Simulation summary

Calculations on GaZn2Cu3 (space group P4/mmm) with DFT-PBEsol yield a ΔHf of -0.1 eV per atom.

Calculations on WTiC2 (space group P63/mmc) (spin-orbit: if heavy) with the Boltzmann equation for a metal (r2SCAN, scaled by Ziman's formula, with PBEsol's spin-orbit correction) yield a r2SCAN Ziman electron-phonon resistivity at 77 K, SOC-corrected where applicable of 2.33 μΩ·cm.

With DFT-r2SCAN, we obtain for a Rh2NiY3(02-21) slab (space group P-3m1) (no spin) a vacuum work function of 3.2 eV.

Calculations on ordered GeSe0.5S0.5 (space group Pmn21) with r2SCAN+D4 yield a calculated smallest direct gap of 1.27 eV. As measured, GeSe0.5S0.5 (alloy, Pnma) has a smallest direct gap of 1.38 eV (polarised absorption and photoreflectance).

Calculations on PbTe2 (space group Pa-3) (temperature: 300) with DFT-r2SCAN yield a κL along the highest-κ direction at room temperature (r2SCAN, BTE) of 0.41 W m⁻¹ K⁻¹, a mean κ_lat at room temperature with no phonon–isotope scattering (r2SCAN phonon BTE) of 0.41 W m⁻¹ K⁻¹, a four-phonon contribution to the total scattering rate of heat-carrying phonons at room temperature (BTE, r2SCAN) of 17.7 %, a MFP below which phonons contribute 50% of κ_lat at room temperature (r²SCAN, BTE) of 2.3 nm, a lattice contribution to the thermal conductivity along a at room temperature (Boltzmann transport, r2SCAN functional) of 0.41 W m⁻¹ K⁻¹ and a κL along b at room temperature (r2SCAN, phonon BTE) of 0.41 W m⁻¹ K⁻¹.

Calculations on TiRu2Ge (space group P4/mmm) with r2SCAN+rVV10 yield a magnetic moment of 0.0 μB per atom.

With DFT-r2SCAN, we obtain for BiSnSb2 (space group R3m) a calculated band gap of 0.0 eV.

Calculations on Cs4Pb3Ge (space group P-43n) (temperature: 300) with Boltzmann equation in r2SCAN+rVV10 yield an average κ_lat (r2SCAN+vdW, 300 K) of 0.23 W m⁻¹ K⁻¹, a lattice contribution to the thermal conductivity along the least conducting axis at room temperature, calculated by solving the BTE with the r²SCAN functional of 0.23 W m⁻¹ K⁻¹, a ratio of κL in the most conductive direction to that in the least conductive at room temperature (Boltzmann transport, r²SCAN) of 1.00, a r2SCAN Boltzmann-equation mean phonon linewidth relative to frequency at room temperature of 6.24 % and a wave-like tunneling fraction of the lattice thermal conductivity at room temperature from the Boltzmann transport equation with r2SCAN of 39.03 %.